Task: estimate the PET-OMat-S (machine-learned potential) result for PdNiGeSi [Pm, monoclinic] (uniaxial strain ε = -1% along [100]).
Answer: atomic volume 14.4 Å3/atom

Q: What does Stillinger-Weber (force field) give for hexagonal zinc monoselenide ((0001) plane strained biaxially by +3%) (remark: without LO-TO splitting)?
A: The highest phonon wavenumber at q = 0 (without LO–TO splitting) is 327 cm-1.
As measured, unstrained ZnSe (zinc blende, F-43m) has a highest zone-centre phonon of 205 cm⁻¹ (powder, 300 K, Raman scattering).

Q: What does MACE-MPA-0 (machine-learned potential) give for H2CdSnO4 [Pm, monoclinic] (remark: without LO-TO splitting)?
A: The highest phonon wavenumber at q = 0 (without LO–TO splitting) is 2466 cm-1.

Q: What does MACE-MPA-0 (machine-learned potential) give for SnPb3Te4 [Pm-3m, cubic]?
A: The atomic volume is 34.8 Å3/atom.

Task: estimate the Tersoff (force field) result for ordered Si0.5Ge0.5 [P21/m, monoclinic] ((001) plane strained biaxially by +2%).
Answer: frequency of the lowest Γ-point optical mode (negative values denote imaginary frequencies) 124.0 cm-1

Task: estimate the DFT-LDA result for MgZn2O3 [Cm, monoclinic].
Answer: effective mass of electrons 0.22 m_0

Q: What does PBE+D3(BJ) give for W2Mo2Se5Te3 [P3m1, trigonal]?
A: The atomic volume is 21.4 Å3/atom.

Task: estimate the optB88-vdW result for W4S3Se2Te3 [Pm, monoclinic] ((001) plane strained biaxially by +1.5%).
Answer: calculated energy band gap 0.00 eV

Q: What does GGA-PBEsol give for lanthanum lutetium oxide [P21/m, monoclinic] ((001) in-plane biaxial strain of +2%, no out-of-plane cell relaxation) (remark: doubtful)?
A: The hole effective mass mh* harmonically averaged over directions is 2.696 m_0 and the strain energy per atom is 8.211 meV/atom.

Q: What does GGA-PBEsol give for cadmium(II) selenide [F-43m, cubic] (in the unit cell of CdS)?
A: The effective mass of electrons is 0.07 m_0.
Experiment gives CdSe (F-43m) an electron mass of 0.119 m_e (film, doped, 10.5 nm, 4.2 K, cyclotron resonance).

Task: estimate the PBE+SOC result for a sheet of Sc2Se2Te (+3.6% biaxial strain in its plane) (remark: without LO-TO splitting).
Answer: highest phonon wavenumber at q = 0 (without LO–TO splitting) 239 cm-1

Q: What does GGA-PBEsol give for MoSi4C5 [P3m1, trigonal] (uniaxial strain ε = +3% along [0001])?
A: The mean transverse strain ε_trans is -0.441 %.

Q: What does DFT-LDA give for AlB2N2P [P-6m2, hexagonal] (1 GPa)?
A: The atomic volume is 12.2 Å3/atom.

Task: estimate the GGA-PBE result for Mn6AgZnN2 [P4/mmm].
Answer: density of states within about 0.2 eV of the Fermi energy 0.779 states/eV per atom, near-EF spin polarization -18.62 % and maximum site-projected spin moment 2.599 Bohr magnetons

Q: What does PET-OMat-S (machine-learned potential) give for Sr2ZnWO6 [Fm-3m]?
A: The atomic volume is 13.1 Å3/atom.
In experiments on it, the volume is 12.59 Å³/atom (diffraction).

Task: estimate the LAK result for HfWSi [Ima2, orthorhombic].
Answer: density of states within about 0.2 eV of the Fermi energy 0.447 states/eV per atom